formula & space group & case & theory & remark & result & lab value \\
\hline
zinc-blende TaC & - & (110)-oriented surface, 8.4 Å thick & DFT (PBEsol) & - & work function φ 4.19 eV & TaC (Fm-3m): work function = 3.93 eV (298 K) \\
TiSi & - & film, in (010) orientation,, thickness ~8 Å, W replacing the outermost Ti atoms & DFT (PBEsol) & - & density of states N(E) averaged over approximately E$_F$ ± 0.2 eV 0.688 states/eV per atom & - \\
zinc-blende CdTe & F$\bar{4}$3m, no. 216 & (110)-oriented surface, 11.4 Å thick & PBE+D3(BJ) & - & ionization energy 5.18 eV & ionisation energy = 5.78 eV ((110) face, photothreshold) \\
InScS$_3$ & P6$_3$/mmc, no. 194 & (10$\bar{1}$0)-oriented surface, 10.8 Å thick & DFT (PBE) & - & ionization energy 5.76 eV & - \\
Al$_3$Ga$_3$As$_4$Bi$_2$ & Cm, no. 8 & neutral gallium-on-arsenic antisite (site 2 of 2), 48-atom cell, chemical potentials of the pure elements & DFT (PBE) & doubtful & ΔE$_f$ 1.80 eV & - \\
Cd$_2$PCl & R3m, no. 160 & - & DFT (PBEsol) & - & cell volume per atom 27.0 Å³ per atom & - \\
rock-salt ZnO & Fm$\bar{3}$m, no. 225 & (110)-oriented surface, 7.7 Å thick & MACE-MPA-0 (machine-learned potential) & - & γ$_{surf}$ 1.44 J/m² & - \\
InAl$_2$Sb$_3$ & P3m1, no. 156 & (11$\bar{2}$0)-oriented surface, 6.7 Å thick & HSE06@PBE & - & calculated E$_g$ (direct) 0.946 eV & - \\
2H-PbI2 & P-3m1 & sheet, 2 layers & CHGNet 0.3.0+D3(BJ) (machine-learned potential) & - & cleavage energy 0.19 J/m² & - \\
Ag$_3$In & - & film, in (111) orientation,, thickness ≈ 10 Å & DFT (PBE) & - & work function φ 4.42 eV & - \\
wurtzite BP & P63mc & (10-10) surface, 5.5 Å film & DFT (LDA) & - & calculated E$_g$ (direct) 1.628 eV & BP (F-43m): smallest direct gap = 4.25 eV (film, photo- and electroreflectance) \\
Hf$_2$ZrS$_2$Se$_4$ & Cm, no. 8 & atomically thin sheet, 1 ML & PBE+D3(BJ) & - & E$_{form}$ -1.35 eV atom⁻¹ & - \\